DFT results

K2NiF4-type Ba₂ZrO₄
functional: r²SCANh
static ε_r: 33.2

DyAgSe2 (space group P212121)
functional: r²SCANh
static ε_r: 16.0

La₃BiO₇ (space group #63)
functional: r²SCANh
static ε_r: 21.4

chalcopyrite AGSe (space group #122)
functional: r²SCANh
static ε_r: 9.7
experiment: static permittivity 9.05 (in the basal plane)

Ba3Lu4O9 (space group R3)
functional: DFT-r2SCAN
static ε_r: 27.9

BaTiOF₄ (space group #29)
functional: DFT-HSE06
static ε_r: 13.7

ZnNi₃B₄O₁₀ (space group #1)
functional: r²SCAN+U, with HSE06's ε∞
static ε_r: 8.0

Zr₃TiSn₄O₁₂ (space group #6)
functional: DFT-HSE06
static ε_r: 27.2

RbKSbF₅ (space group #63)
functional: DFT-HSE06
static ε_r: 6.8

lithium ditungstate (space group #2)
functional: DFT-HSE06
static ε_r: 9.3
experiment: static permittivity 12.2 (polycrystal, 94.1% dense, microwave measurement at 9.8 GHz)

Sr3MoN4 (space group C2/c)
functional: DFT-r2SCAN
static ε_r: 12.8

Ag₂HgSiSeS₃ (space group #8)
functional: r²SCANh
static ε_r: 12.7

Zn2GaO2N (space group Cmc21)
functional: r²SCANh
static ε_r: 8.9

Ga2Si2O7 (space group C2/c)
functional: DFT-HSE06
static ε_r: 7.3

strontium azide (space group #70)
functional: r²SCANh
static ε_r: 6.1
experiment: static permittivity 8.3

GaAlSb₂ (space group #115)
functional: r²SCAN+rVV10
static ε_r: 13.6